First-principles data

Crystal; Symmetry; System; Theory; Remark; Volume [Å³/atom]; measured
wolframite-type NiMoO4; P2/c; -; GGA-PBEsol; not the ground state; 10.2; -
InS; Pnnm, orthorhombic; biaxial ε∥ = -0.5%, (001) plane; vdW-DF2; -; 28.0; unstrained InS (Pnnm): volume 23.29 Å³/atom (diffraction)
WRu3; P63/mmc, hexagonal; -; r²SCAN+SOC; -; 14.0; -
ordered Hf0.5Ti0.5Au; P4mm, tetragonal; biaxial ε∥ = -1.5%, (001) plane; LDA; -; 16.9; -
LaCuAl3; Fmm2, orthorhombic; -; HSE06; -; 19.7; -
ScZnSn; Cmcm, orthorhombic; -; HSEsol; -; 19.3; -
Na2MgSnSe4; I-4, tetragonal; pressure: 1.5 GPa; MACE-MPA-0 (machine-learned potential); -; 27.9; -
Au2ZnGeSe4; I-42m, tetragonal; -; GGA-PBEsol; -; 24.2; -